monoclinic PtPdLu2Si2 in Pc, No. 7 by BEEF-vdW → near-Fermi-level density of states (DOS, window half-width ≈ 0.4 eV) 0.559 states/eV per atom
CuAuYMg, (110) surface slab, about 7 Å thick by SCAN+rVV10 (remark: doubtful) → near-Fermi-level density of states (DOS, window half-width ≈ 0.2 eV) 0.461 states/eV per atom
Fe3PtNi4 in Pmmm, neutral Ni-on-Pt antisite, 32-atom cell by r²SCAN → near-Fermi-level density of states (DOS, window half-width ≈ 0.4 eV) 0.712 states/eV per atom, spin polarisation in the vicinity of the Fermi level -58.93 %, total spin moment ms of the cell 48.88 μB, largest on-site spin moment 3.207 μB
cubic CdNi4Sc in F-43m, No. 216 by GGA-PBEsol → near-Fermi-level density of states (DOS, window half-width ≈ 0.4 eV) 0.821 states/eV per atom
orthorhombic SnMnCs2Te4 in Fddd, No. 70 by GGA-PBEsol → atomic volume 39.5 Å³/atom [expt.: volume = 41.67 Å³/atom (diffraction)]
zinc-blende GaAs in F-43m, V substituting for Ga, 1 in 16 by r²SCAN → total spin moment ms of the cell 2 μB, largest on-site spin moment 1.948 μB
orthorhombic ordered W0.5Mo0.5 (010) in Cmme, No. 67, 4.5 Å film by r²SCAN → average nearest-neighbor distance ⟨dNN⟩ 2.586 angstrom, height difference between the highest and lowest nuclei in the film 2.097 angstrom, smallest interatomic separation 2.545 angstrom
HgZn4S4Se in Cm, neutral S vacancy (site 2 of 4), 30-atom cell, from the pure elements by PET-OMat-S (machine-learned potential) → E_form 0.92 eV
orthorhombic ordered Rb0.5Li0.5Cl (100) in Cmcm, No. 63, 8.2 Å film by HSE → IP 7.35 eV
monoclinic Zn3Pd2Sr2 in C2/m, No. 12 by DFT-LDA → near-Fermi-level density of states (DOS, window half-width ≈ 0.2 eV) 0.427 states/eV per atom
CsBeBr3 in Cmc21 by GGA-PBEsol → lowest zone-center optical phonon frequency (negative if imaginary) 32.39 cm^-1, relative permittivity εr (electronic contribution, averaged over directions) 3.024, mean long-wavelength refractive index 1.739
monoclinic PdSrSi2Ge in C2, No. 5 by PET-MAD-S 1.6 (machine-learned potential) → atomic volume 19.2 Å³/atom
trigonal ordered Ga0.5Al0.5Se0.875S0.125 in P3m1, No. 156, neutral aluminum vacancy (site 2 of 4), 48-atom cell by HSE06+D3(BJ) → theoretical energy of the lowest unoccupied state relative to the highest occupied state 0.000 eV
rhombohedral NaLaTi2O6 (sodium lanthanum titanate) in R3, No. 146, neutral titanium-on-sodium antisite, 40-atom cell by r²SCAN → average nearest-neighbor outward relaxation at the defect site -0.069 angstrom, largest host-atom relaxation distance 0.350 angstrom
skutterudite Pt4BaGe12, copper on the platinum site, 1 in 8 by HSE12 → near-Fermi-level density of states (DOS, window half-width ≈ 0.4 eV) 0.378 states/eV per atom
La2Sr, (110) surface slab, about 8 Å thick, with Ba for the outermost Sr by GGA-PBEsol → near-Fermi-level density of states (DOS, window half-width ≈ 0.2 eV) 1.722 states/eV per atom
La2AgAl7 in P-4m2, Ge substituting for Al (site 2 of 5), 1 in 28 by r²SCAN → cell parameter a 4.387 angstrom, c-axis length 11.00 angstrom, ⟨d⟩ from the doped site to its 4 NNs 2.633 angstrom, per-atom volume change ΔV/V0 0.159 %
hexagonal SnCe in P6_3/mmc, No. 194 by HSE → theoretical bandgap 0.00 eV
monoclinic Sn5Ge2Si5 in Pm, No. 6, bismuth on the tin site (next to 1 Ge and 3 Sn), 1 in 10 by optB88-vdW → near-Fermi-level density of states (DOS, window half-width ≈ 0.4 eV) 0.182 states/eV per atom
orthorhombic CuScCaSe3 in Cmcm, No. 63, platinum on the copper site, 1 in 6 by DFT-LDA (remark: doubtful: it includes the strain energy of another functional's geometry) → substitutional energy 0.82 eV
Sr3Ir4Ga4 in I-42m, Ge substituting for Ga, 1 in 12 by HSE → near-Fermi-level density of states (DOS, window half-width ≈ 0.4 eV) 0.442 states/eV per atom
AlB2-type vanadium diboride in P6/mmm, No. 191 by GGA-PBEsol → near-Fermi-level density of states (DOS, window half-width ≈ 0.4 eV) 0.387 states/eV per atom
tetragonal Sn3AuPt4La2 in P-4m2, No. 115, neutral hydrogen interstitial defect, 30-atom cell, from the pure elements by HSE (remark: doubtful: it includes the strain energy of another functional's geometry) → E_form 0.05 eV
rhombohedral ordered In0.5Ga0.5F3 in R-3, No. 148 by PET-MAD-S 1.6 (machine-learned potential) → bulk modulus B 33 GPa
monoclinic HfIn2SiO7 in Cm, No. 8 by DFT-LDA (remark: doubtful: it includes the strain energy of another functional's geometry) → formation energy -2.65 eV per atom
KMgSbBr4Cl2 in C2 by HSE → density 3.144 g/cc, average nearest-neighbor distance ⟨dNN⟩ 2.685 angstrom, cell parameter a 6.919 angstrom, lattice parameter b 12.21 angstrom, c-axis length 7.209 angstrom, conventional unit-cell parameter β 93.28 deg
monoclinic MoKRbCl4Br2 in C2, No. 5 by GGA-PBEsol → formation energy -1.40 eV per atom
trigonal In3Rh2Hf3 in P31m, No. 157, neutral indium vacancy, 48-atom cell, from the pure elements by r2SCAN+SOC (remark: doubtful: it includes the strain energy of another functional's geometry) → E_form 2.29 eV
trigonal Sr2NH (strontium nitride hydride) in P-3m1, No. 164 by r²SCAN → isotropic shear modulus μ (Hill approximation) 23.99 GPa, E_VRH 60.04 GPa, second-order elastic constant C11 98.60 GPa, second-order elastic constant C12 36.28 GPa, second-order elastic constant C13 3.07 GPa, second-order elastic constant C33 86.86 GPa
monoclinic AgPdF4 (100) in C2/m, No. 12, 7.1 Å film by HSE → theoretical bandgap 0.00 eV
Sc2Pt2Ga3Al in Cm by r²SCAN → near-Fermi-level density of states (DOS, window half-width ≈ 0.4 eV) 0.362 states/eV per atom
hexagonal AlAu in P-6m2, No. 187, germanium on the aluminum site, 1 in 12 by r²SCAN → substitutional energy 1.11 eV